## TaBiPb<sub>2</sub>O<sub>6</sub> (No. 25)
r2SCAN+rVV10 results
electron effective mass m*: 0.54 mₑ

## SnSi<sub>2</sub>Ge<sub>3</sub> (No. 119), (001) biaxial strain, ε = +1.5%
DFT-PBE results
cell length a: 4.155 angstrom
lattice parameter c: 17.23 angstrom
density: 4.386 g/cm3
mean NN distance: 2.498 angstrom
shortest Sn–neighbor distance in the first coordination shell: 2.637 angstrom
largest Sn–ligand distance in the first coordination shell: 2.637 angstrom

## ZnCdSrAs<sub>2</sub> (No. 156), (0001) biaxial strain, ε = +2%
SevenNet-l3i5 (machine-learned potential) results
volume per atom: 25.6 Å³/atom

## NbMo<sub>2</sub>TiS<sub>8</sub> (No. 156)
PBE+D3(BJ) results
density: 4.574 g/cm3
mean NN distance: 2.420 angstrom
cell length a: 3.222 angstrom
lattice parameter c: 23.79 angstrom
average nearest-neighbor distance at the 6-coordinate Nb site: 2.448 angstrom

## CaCu5-type Cu<sub>5</sub>Y, -1.5% biaxial strain parallel to (0001), zero out-of-plane strain
optB88-vdW results
energy relative to the unstrained structure: 5.764 meV per atom
⟨σ<sub>∥</sub>⟩ (tension positive): -4.363 GPa

## TiPdPt<sub>2</sub>Si<sub>4</sub> (No. 6)
revPBE results
volume per atom: 15.7 Å³/atom

## TiPtS4 (P2/m)
r2SCAN+D3(BJ) results
volume per atom: 19.1 Å³/atom

## TlLi3H8N4 (I-4)
HSE06@PBE results
calculated energy band gap: 2.70 eV

## CrSbS<sub>3</sub>, sheet, under an in-plane biaxial strain of +2.4%
DFT (LDA) results
DOS within ~0.2 eV of E<sub>F</sub>: 0.532 states/eV per atom
spin polarization around the Fermi energy: 76.50 %
largest local spin magnetic moment μ<sub>spin</sub>: 2.452 Bohr magnetons

## WZr<sub>2</sub>HfF<sub>12</sub> (No. 166), +1.5% [1-100] uniaxial strain, lateral dimensions fixed
optB88-vdW results
DOS within ~0.4 eV of E<sub>F</sub>: 0.528 states/eV per atom

## Zn<sub>2</sub>CdO<sub>3</sub> (No. 156)
PBE0@PBE results
calculated E<sub>g</sub> (direct): 2.084 eV

## GdTaO4 (P2/c), +4.5% biaxial strain in the (100) plane, other dimensions held
DFT-PBEsol results
largest local spin magnetic moment μ<sub>spin</sub>: 6.788 Bohr magnetons
energy relative to the unstrained structure: 45.98 meV per atom
⟨σ<sub>∥</sub>⟩ (tension positive): 11.80 GPa

## WMoSe4, sheet, +2.4% uniaxial strain along a shortest lattice vector, other dimensions held
DFT-PBEsol results
IP: 5.30 eV

## Co<sub>2</sub>Ta (No. 227), constrained to the TaRu<sub>2</sub> lattice
DFT-PBE results
magnetization M: 0.78 μ_B/atom

## NaLiSc2Se4 (P4/mmm)
AM05 results
volume per atom: 20.5 Å³/atom

## rock-salt ZrN (No. 225), at 10 gigapascals
CHGNet 0.3.0 (machine-learned potential) results
volume per atom: 11.7 Å³/atom
lab value: ZrN (Fm-3m) at ambient pressure: volume = 11.99 Å³/atom (diffraction)

## Heusler Pd<sub>2</sub>MnGe (No. 225)
DFT (LDA) results
DOS within ~0.2 eV of E<sub>F</sub>: 0.531 states/eV per atom
average Fermi velocity: 5.256 10⁵ m/s
spin polarization around the Fermi energy: -12.43 %
largest local spin magnetic moment μ<sub>spin</sub>: 3.672 Bohr magnetons

## CoPdNi2 (Pmm2), +1.2% biaxial strain in the (010) plane
EAM (force field) results
volume per atom: 12.3 Å³/atom

## TiHfSrBaO<sub>6</sub> (No. 25)
DFT-PBE results
remark: doubtful
hole effective mass m<sub>h</sub>* harmonically averaged over directions: 1.290 mₑ

## ordered Hf<sub>0.5</sub>Ti<sub>0.5</sub>O<sub>2</sub> (No. 123)
DFT-PBEsol results
density: 8.144 g/cm3
mean NN distance: 2.112 angstrom
cell length a: 3.472 angstrom
lattice parameter c: 4.910 angstrom
average nearest-neighbor distance at the 8-coordinate Ti site: 2.105 angstrom
lab value: Hf0.5Ti0.5O2 (Pbcn): density = 7.21 g/cm³

## Hg<sub>3</sub>Cu<sub>6</sub>As<sub>4</sub>S<sub>12</sub> (No. 146), +1.5% [0001] uniaxial strain, lateral dimensions fixed
DFT-HSE06 results
calculated energy band gap: 1.13 eV

## AlInSc<sub>2</sub>O<sub>6</sub> (No. 146), (0001) biaxial strain, ε = +2%
HSE03 results
calculated E<sub>g</sub> (direct): 4.397 eV

## In<sub>2</sub>Sc<sub>2</sub>YN<sub>5</sub> (No. 160), ordered R3m structure with 12% unlike-atom pairs
DFT-PBEsol results
density: 6.432 g/cm3
mean NN distance: 2.291 angstrom
cell length a: 3.287 angstrom
lattice parameter c: 79.19 angstrom

## AsMnSe<sub>3</sub> (No. 12)
rev-vdW-DF2 results
largest local spin magnetic moment μ<sub>spin</sub>: 2.644 Bohr magnetons